DFT results

## Sr6TiO8 (Fm-3m)
DFT (r2SCAN) results
atomic volume: 17 Å3/atom

## La3Li3Sb4 (I-43d)
DFT (PBEsol) results
calculated VBM–CBM gap: 0.3 eV

## VRh3Ga2 (P4/mmm)
SevenNet-l3i5 (machine-learned potential) results
remark: without LO-TO splitting
highest Γ-point phonon frequency: 270 1/cm

## Mo2Re2S5Te3 (Pm), neutral vacant Te site (VTe) (site 3 of 3), 48-atom cell, μi = μi(pure element)
r2SCAN+rVV10 results
defect formation energy: 0.9 eV

## CdZnSe2 (Pmn21), neutral vacant Cd site (VCd), 32-site supercell
DD-r2SCANH results
remark: doubtful: the moment doesn't fit the electron count, so bands are partly filled on this k-mesh
calculated widest gap in the density of states around EF: 1.623 eV
calculated highest occupied to lowest unoccupied eigenvalue gap: 0.000 eV
net spin magnetic moment per cell: 1 Bohr magnetons
largest local magnetic moment (spin contribution): 0.181 Bohr magnetons
observed: undoped CdZnSe2 (alloy, F-43m): band gap 2.1 eV (experimental value quoted from Adachi's 2009 compilation)

## HfTaS2Te2 (P3m1), neutral Hf-on-Ta antisite defect (HfTa), 24-site supercell
DFT (LDA) results
density of electronic states g(E) within roughly 0.4 eV on either side of the Fermi level: 0.438 states/eV per atom

## Ca3NbN3 (Cmcm), O atom occupying a N lattice site (ON) (6-fold site), 1/12 substitution
AM05 results
remark: doubtful
calculated widest gap in the density of states around EF: 0.472 eV

## RhPt (R-3m), (10-11) slab, 4.7 Å thick layer
DFT (PBEsol) results
work function Φ: 5.5 eV